First-principles data

## Bi<sub>3</sub>SbSeTe<sub>5</sub> (space group R3m, #160)
MACE-MPA-0+D3(BJ) (machine-learned potential) results
average volume per atom: 32.4 A^3/atom

## AuCo<sub>3</sub>Ca<sub>2</sub> (space group R-3m, #166)
r2SCAN+rVV10 results
average volume per atom: 16.9 A^3/atom

## 2H-MoTe<sub>2</sub>, +0.75% isotropic strain within the (11-20) plane
rVV10 results
average volume per atom: 26.9 A^3/atom
measured: unstrained MoTe2 (P63/mmc): volume = 24.96 Å³/atom (diffraction)

## Co<sub>2</sub>FeNb<sub>2</sub> (space group Immm, #71)
PBEsol results
average volume per atom: 13.4 A^3/atom

## Co<sub>2</sub>VTa<sub>3</sub> (space group Fmm2, #42), uniaxial strain ∥ [001]: +1%
optPBE-vdW results
average volume per atom: 15.0 A^3/atom

## InCuBr<sub>4</sub> (space group I-4, #82)
r2SCAN-L results
remark: doubtful: it relaxed to a cell whose proportions differ from the given one's by over 8%
average volume per atom: 31.2 A^3/atom

## HfSc<sub>2</sub>MgN<sub>4</sub> (space group P2/m, #10)
PBEsol results
average volume per atom: 11.1 A^3/atom

## chalcopyrite CdGeP2 (space group I-42d)
PBEsol results
average volume per atom: 22.2 A^3/atom
measured: volume = 22.15 Å³/atom (diffraction)

## Mg<sub>3</sub>BN<sub>3</sub> (space group P6<sub>3</sub>/mmc, #194)
OFR2 results
average volume per atom: 12.3 A^3/atom
measured: volume = 12.46 Å³/atom (diffraction)

## TiCuTlTe<sub>3</sub> (space group P2<sub>1</sub>/m, #11)
r²SCAN results
average volume per atom: 27.9 A^3/atom

## Pd<sub>4</sub>CuSe (space group C2/m, #12)
PBEsol results
average volume per atom: 14.5 A^3/atom

## LuLi<sub>2</sub>NaP<sub>2</sub> (space group P-3m1, #164)
MACE-MPA-0 (machine-learned potential) results
average volume per atom: 17.5 A^3/atom

## Hg<sub>3</sub>BeSe<sub>3</sub>Te (space group Amm2, #38)
MACE-MPA-0+D3(BJ) (machine-learned potential) results
average volume per atom: 27.1 A^3/atom

## AlRh<sub>2</sub>W (space group P4/mmm, #123), -2% isotropic strain within the (100) plane
PBEsol results
average volume per atom: 13.5 A^3/atom

## NbBiO<sub>4</sub> (space group Cmc2<sub>1</sub>, #36), uniaxial strain ∥ [100]: +1%
PET-OMat-S (machine-learned potential) results
average volume per atom: 14.7 A^3/atom
measured: unstrained NbBiO4 (P-1): volume = 13.55 Å³/atom (diffraction)

## SnGe<sub>5</sub>Se<sub>5</sub>Te (space group P2/m, #10), at 2 GPa
MACE-MPA-0 (machine-learned potential) results
average volume per atom: 23.4 A^3/atom

## Al<sub>2</sub>Li<sub>3</sub>La (space group P6/mmm, #191)
r²SCAN results
average volume per atom: 21.3 A^3/atom

## NbV4Rh5 (space group P4/mmm), -1.2% uniaxial strain along [100]
PBEsol results
average volume per atom: 13.6 A^3/atom

## Ga<sub>4</sub>ZnMnO<sub>8</sub> (space group F-43m, #216), -2% isotropic strain within the (111) plane
PBEsol results
average volume per atom: 10.3 A^3/atom

## stannite-type ZnCu<sub>2</sub>GeSe<sub>4</sub>, +2.25% isotropic strain within the (110) plane
PBEsol results
average volume per atom: 22.0 A^3/atom
measured: unstrained ZnCu2GeSe4 (I-42m): volume = 21.73 Å³/atom (diffraction)

## HfGe3O8 (space group P2)
PBEsol results
average volume per atom: 10.0 A^3/atom

## NiScGe (space group Pnma, #62)
PBE results
average volume per atom: 15.7 A^3/atom

## CdRbSbCl<sub>6</sub> (space group P312, #149), -1.2% isotropic strain within the (0001) plane
PBEsol results
average volume per atom: 32.2 A^3/atom

## C<sub>4</sub>N<sub>5</sub>Se<sub>3</sub> (space group P-1, #2), +1% isotropic strain within the (001) plane
rVV10 results
average volume per atom: 14.8 A^3/atom

## AgPd<sub>2</sub>Zn (space group Fm-3m, #225)
PBEsol results
average volume per atom: 14.7 A^3/atom

## NiCu<sub>3</sub>Ti<sub>2</sub> (space group Cmmm, #65)
BEEF-vdW results
average volume per atom: 13.5 A^3/atom

## TaBiBa<sub>2</sub>O<sub>6</sub> (space group C2/m, #12)
PBEsol results
average volume per atom: 15.5 A^3/atom

## Hg<sub>2</sub>Cd<sub>2</sub>Se<sub>3</sub>Te (space group R3m, #160)
PBEsol results
average volume per atom: 30.0 A^3/atom

## CdCu<sub>2</sub>GeS<sub>2</sub>Te<sub>2</sub> (space group Fmm2, #42), uniaxial strain ∥ [001]: -0.75%
PBEsol results
average volume per atom: 23.4 A^3/atom

## Co2Ni2AgAl5 (space group P2/m), at 6 GPa
r²SCAN results
average volume per atom: 12.0 A^3/atom

## Mo4Au (space group Fmmm)
PBEsol results
average volume per atom: 15.6 A^3/atom

## ReNaF<sub>6</sub> (space group Fm-3m, #225)
r²SCAN results
average volume per atom: 17.8 A^3/atom